{"formula": "La2CoSnO6", "sg": "Fm-3m", "case": "at 2.5 GPa", "xc": "DFT-PBE", "magnetic moment [Bohr magnetons per atom]": 0.01}
{"formula": "ScAlO3", "sg": "P3m1", "xc": "MACE-MPA-0 (machine-learned potential)", "mean atomic volume [Å^3/atom]": 11.7, "lab value": "ScAlO3 (Pnma): volume = 9.30 Å³/atom (283 K, diffraction)"}
{"formula": "Ti2SrPbO6", "sg": "P-6m2", "xc": "SevenNet-l3i5 (machine-learned potential)", "lowest zone-centre optic mode frequency (negative when imaginary) [cm⁻¹]": -174.2}
{"formula": "Y2O2Se", "sg": "I4/mmm", "xc": "DFT (LDA)", "formation enthalpy [eV atom⁻¹]": -3.46}